Calculated properties

crystal & space group & case & method & remark & result & observed \\
\hline
(112̄0) Ag₂PdSn surface & P3m1 & 6.1 Å film & PBEsol & - & average nearest-neighbour interatomic distance 2.678 Å; z_max − z_min of the slab's atomic positions 5.202 Å; closest atom–atom distance 2.617 Å & - \\
(110) NaCl-type tin telluride surface & - & 9.1 Å film & PBE & - & surface energy γ 0.2 J m-2 & - \\
(010) SnGeSb₂Te₅ surface & Cm & 12.2 Å film & PBEsol & - & surface energy γ 0.2 J m-2 & - \\
(101̄1) Fe₃Ni₂ surface & R3̄m & 9.9 Å film & PBEsol & - & work function 4.6 eV & - \\
WNbO4 & P-6m2 & neutral Nb interstitial, 24-atom cell & PBE+D3(BJ) & - & maximum host-atom displacement 0.143 Å & - \\
ordered WS₁.₅Se₀.₅ & Cm & ultrathin sheet, 1 layer & LDA & doubtful & me* 0.43 m0 & - \\
AgCuSn & I4/mmm & - & LDA & - & electronic DOS in a window of about ±0.2 eV centered on the Fermi energy 0.316 states/eV per atom & - \\
Sb₂PS₂ & C2/m & - & PET-OMAD-S (machine-learned potential) & - & ΔHf -0.2 eV per atom & - \\
ordered Hf₀.₇₅Zr₀.₂₅O₂ & P1 & substitutional N on the O site (N_{O}) (site 8 of 8), 1 in 16 & PBE & - & energy of substitution 5.2 eV & - \\
(112̄0) Ge₅Si₂C surface & P3m1 & 5.6 Å film & r2SCAN & doubtful: it includes the strain energy of another functional's geometry & surface energy γ 0.7 J m-2 & - \\
Ca₂SiCO₆ & R32 & substitutional Na on the Ca site (Na_{Ca}), 25% Na & LDA & - & net μ_spin per cell 1 Bohr magnetons; largest local spin magnetic moment μ_spin 0.127 Bohr magnetons & - \\
(100) ordered YSc₀.₅In₀.₅N₂ surface & I4/mmm & 7.2 Å film & PBE0 & - & calculated bandgap 1.8 eV & - \\
In2AlAs3 & P3m1 & neutral As vacancy (site 1 of 6), 48-atom cell & PBE+D3(BJ) & doubtful: the moment doesn't fit the electron count, so bands are partly filled on this k-mesh & net μ_spin per cell 0.778 Bohr magnetons; largest local spin magnetic moment μ_spin 0.040 Bohr magnetons & - \\
NaLi₂S₃ & Amm2 & - & HSE06 & doubtful: it includes the strain energy of another functional's geometry & mixing energy relative to NaS and LiS in the P6̄2m structure 37.72 meV/atom & - \\
(101̄0) NaHg₂ surface & P6/mmm & 13.4 Å film & PET-OMat-S (machine-learned potential) & - & surface energy γ 0.3 J m-2 & - \\
(110) tin diselenide surface & I4̄2d & 22.3 Å film & PBE & - & average nearest-neighbour interatomic distance 2.545 Å; z_max − z_min of the slab's atomic positions 22.20 Å; closest atom–atom distance 2.358 Å & - \\
(010) MgZn₂O₃ surface & Imm2 & 14.5 Å film & PBE & doubtful: it includes the strain energy of another functional's geometry & surface energy γ 0.9 J m-2 & - \\
Sc₂InN₃ & P3̄m1 & substitutional Hg on the In site (Hg_{In}), under +3% of biaxial strain in the (0001) plane ({111} on the underlying cubic axes), 1 in 4 & LDA & doubtful & net μ_spin per cell 0.483 Bohr magnetons; largest local spin magnetic moment μ_spin 0.048 Bohr magnetons & - \\
L11 PtCu & R-3m & neutral Cu-on-Pt antisite, 32-atom cell & PBEsol & - & electronic DOS in a window of about ±0.4 eV centered on the Fermi energy 0.509 states/eV per atom & - \\
sillimanite (Al2SiO5) & Pnma & neutral O vacancy (next to 1 Si), 32-atom cell, from the pure elements & MACE-MPA-0 (machine-learned potential) & - & E_f 6.8 eV & - \\
(112̄0) Pd₂AuSn₂ surface & P3m1 & 6.7 Å film & PBEsol & - & electronic DOS in a window of about ±0.2 eV centered on the Fermi energy 0.430 states/eV per atom & - \\
cubic gallium antimonide & - & substitutional Zn on the Ga site (Zn_{Ga}), 1 in 16 & r2SCAN & - & energy of substitution 0.3 eV & - \\
PbSiCS & R3m & - & PBE+D3(BJ) & - & a-axis length 3.564 Å; unit cell dimension c 23.68 Å; volumetric mass density 5.343 g/cm^3; average nearest-neighbour interatomic distance 2.033 Å; average interlayer distance d 7.892 Å & - \\
(0001) Rh₃Al surface & P6₃/mmc & 6.5 Å film & BLYP & - & calculated bandgap 0.0 eV & - \\
ZrWSi & P-62m & - & PBEsol & doubtful: it includes the strain energy of another functional's geometry & ΔHf -0.6 eV per atom & - \\
ScInSi₂O₇ & C2 & neutral Li in an interstitial position (Liᵢ), 33-atom cell & PBE & doubtful & largest local spin magnetic moment μ_spin 0.364 Bohr magnetons & - \\
Y3Si2I & P-3m1 & (11-20) surface, 4.1 Å film & PBE & - & electron affinity χ 3.0 eV & - \\
Cd₂AsBr & R3m & ultrathin sheet, 1 layer & HSE06 & - & calculated minimum direct band gap 0.637 eV & - \\
(001) MnP-type palladium monosilicide surface & - & 9.1 Å film & PBEsol & - & surface energy γ 1.8 J m-2 & - \\
ordered Sn₀.₅Ge₀.₅O₂ & I4̄m2 & neutral Ge vacancy (V_{Ge}), 30-atom cell & PBE0@PBE & - & calculated max. energy gap near EF 3.076 eV; calculated electronic gap between occupied and empty levels 3.076 eV & - \\
polar orthorhombic zirconia & - & - & TPSS & doubtful: it includes the strain energy of another functional's geometry & ΔHf -3.5 eV per atom & ZrO2 (phase not stated): formation enthalpy = -1100.6 kJ/mol, or -3.8023 eV/atom (298 K) \\
nickel oxide & R3̄m & - & PBEsol+U & - & largest local spin magnetic moment μ_spin 1.674 Bohr magnetons & ordered moment = 1.94 μB (for Ni, 2 K, neutron powder diffraction) \\